PBE run on Ti2Pt2GeSi (R3m), +0.8% biaxial strain in the (0001) plane finished: hole effective mass (harmonic mean over directions) = 0.696 m_0, strain energy = 1.749 meV/atom, ⟨σ∥⟩ (tension positive) = 2.308 GPa
GFN1-xTB (tight binding) run on AlAs2Ga5P4 (P3m1, No. 156) finished: frequency of the lowest Γ-point optical mode (negative values denote imaginary frequencies) = 33.16 cm^-1
r2SCAN run on Ca2F6Ni (Cmce, No. 64) finished: maximum site-projected spin moment = 1.770 μB
PBEsol run on BaSrRu2O6 (Amm2), +3% uniaxial strain along [100] finished: electronic density of states near the Fermi level (within about 0.2 eV) = 0.677 states/eV per atom, maximum site-projected spin moment = 0.000 μB
HSE06@PBE run on Al2GaInO6 (R3, No. 146), under biaxial strain of -2.4% in the (0001) plane finished: calculated lowest direct band-gap energy E_dir = 5.033 eV
B3PW91 run on As3In4P (Amm2, No. 38) finished: calculated lowest direct band-gap energy E_dir = 0.886 eV
PBEsol run on PbSe3Tl2 (C2/m, No. 12) finished: theoretical density = 8.766 g/cc, average nearest-neighbor distance = 2.938 Å, lattice parameter a = 13.44 Å, b-axis length = 5.877 Å, cell length c = 8.663 Å, conventional-cell β = 109.2 deg
rVV10 run on alpha-SSn finished: GH = 17.86 GPa, Hill-averaged Young's modulus = 45.03 GPa, ν (Hill average) = 0.260 [experiment: shear modulus 23.11 GPa (polycrystal, 97% dense, ultrasonic speeds), Young's modulus 39.6 GPa (ultrasonic pulse echo), Poisson's ratio 0.37 (ultrasonic pulse echo)]
PET-OMat-S (machine-learned potential) run on CTiW (Pna21, No. 33) finished: GH = 102.6 GPa, Hill-averaged Young's modulus = 270.2 GPa, ν (Hill average) = 0.316, vL (polycrystal) = 5.983 km s⁻¹, polycrystalline transverse sound velocity = 3.101 km s⁻¹, Debye temperature (elastic) = 443.7 K
optB86b-vdW run on AlGe (Cmmm, No. 65) finished: cell volume per atom = 17.9 Å3/atom
PBE run on InN2Sc (C2, No. 5) finished: static k value = 53.2
PBE run on Fe6GeZn (P2/m, No. 10) finished: formation enthalpy = 0.05 eV atom⁻¹